Computed values

When EuCd2As2 (P-3m1) is calculated with RPBE, the maximum local spin moment is 6.967 μB.
When TiVSiGe (Pmmm) (superlattice, 2/2 stacking) is calculated with GGA-PBEsol, the average volume per atom is 14.2 Å3/atom.
When ordered Al0.5Ga0.5N (P3m1) (superlattice, 1/1 stacking) is calculated with GGA-PBEsol, the average volume per atom is 10.9 Å3/atom.
We ran GGA-PBE on BaP2 (P6/mmm) and found that its E_form is -0.68 eV/atom.
When TaWCN (P3m1) is calculated with PET-OMat-S (machine-learned potential), the average volume per atom is 10.9 Å3/atom.
When nickel (Ni) (Fm-3m) is calculated with MEAM (force field), the average volume per atom is 10.9 Å3/atom. As measured, Ni (Fm-3m) has a volume of 10.94 Å³/atom (293 K, diffraction).
We ran LDA on FeCo2CSn (P4/mmm) (remark: doubtful) and found that its E_form is -0.11 eV/atom.
We ran LDA on a two-dimensional crystal of SbNbC2 (180°-twisted bilayer, Sb-on-Sb stacking) and found that its interlayer binding energy of the bilayer is 0.174 J/m^2.
We ran LDA on a two-dimensional crystal of tantalum disulphide (TaS2) (2L, θ = 180°, S-over-hollow registry) and found that its theoretical energy gap is 0.00 eV.
We ran SevenNet-0 (machine-learned potential) on BiRuO3 (R3c) (remark: doubtful: it relaxed to a cell whose proportions differ from the given one's by over 8%) and found that its elastic constant C44 is 35.06 GPa, its isotropic Poisson ratio (VRH) is 0.393, its longitudinal acoustic velocity (polycrystalline average) is 4.075 km/s, its isotropic aggregate V_S is 1.709 km/s and its Debye temperature from elastic constants is 244.1 K.
We ran GGA-PBE on PtRuNi2Ge4 (Pm) and found that its D_calc is 9.711 g/cc, its mean distance to the closest neighbouring atom is 2.428 Å, its a is 5.439 Å, its lattice parameter b is 3.545 Å, its unit-cell edge length c is 6.245 Å and its cell angle beta (conventional cell) is 90.12 °.
We ran PBE+D3(BJ) on a two-dimensional crystal of indium(II) telluride (InTe) (2L, θ = 180°, Te-over-hollow registry) and found that its valence band maximum below the vacuum level is 4.96 eV.
We ran optB88-vdW on Pb2CGe (R3m) and found that its density of states N(E) averaged over approximately E_F ± 0.4 eV is 0.273 states/eV per atom.
We ran HSE06 on a two-dimensional crystal of InGaSTe (2L, θ = 180°, S-over-hollow registry) (remark: doubtful) and found that its valence band maximum below the vacuum level is 5.11 eV.
We ran HSEsol on ordered Sc0.5In0.5N (R-3m) and found that its theoretical energy gap is 3.01 eV.
We ran PET-OMat-S (machine-learned potential) on LaCoNiGe2 (P4/mmm) (superlattice, 2/2 stacking) and found that its isotropic shear modulus μ (Hill approximation) is 41.71 GPa, its VRH Young's modulus is 110.2 GPa, its isotropic Poisson ratio (VRH) is 0.321, its longitudinal acoustic velocity (polycrystalline average) is 4.545 km/s, its isotropic aggregate V_S is 2.333 km/s and its Debye temperature from elastic constants is 300.1 K.